crystal	space group	system	theory	cell volume per atom [A^3/atom]	measured
CuCsClI	No. 123	-	PBEsol	38.7	-
Ba₄HfZrPb₂O₁₂	No. 123	-	SevenNet-0 (machine-learned potential)	15.7	-
Ba₂SiNbS₆	No. 164	-	PBEsol	21.9	-
Ni₄In₃Al₃	No. 10	-1.2% [100] uniaxial strain	MACE-MPA-0 (machine-learned potential)	15.9	-
PbSnSTe	No. 160	-	MACE-MPA-0 (machine-learned potential)	30.6	-
In₄PAs₃	No. 24	-	LDA	27.1	-
hcp platinum	No. 194	-	PW91	15.8	Pt (Fm-3m): volume = 15.09 Å³/atom (diffraction)
Pb₂HfZrO₆	No. 99	ε_biax = -0.8% in the (110) plane	SevenNet-l3i5+D3(BJ) (machine-learned potential)	14.4	-
TaVH	No. 8	ε_biax = -1% in the (001) plane	PBEsol	11.0	-
L1₁-ordered PtCu	-	external pressure of 6 GPa	PBEsol	13.1	-
PtReSe₄	No. 156	external pressure of 4.5 GPa	rev-vdW-DF2	19.9	-
Sn₂SSe₃	No. 164	ε_biax = +1.5% in the (0001) plane	PBE+D3(BJ)	25.1	-
Al₄As₃P	No. 156	-	SevenNet-l3i5+D3(BJ) (machine-learned potential)	22.0	-
MgPd₃	No. 65	-	PBE	15.6	-
carbon (C)	No. 227	ε_biax = +0.5% in the (111) plane	PBE	5.7	unstrained C (Fd-3m): volume = 5.67 Å³/atom (303 K, diffraction)
Co₃PdGe₄	No. 6	-	PET-OMat-S (machine-learned potential)	14.1	-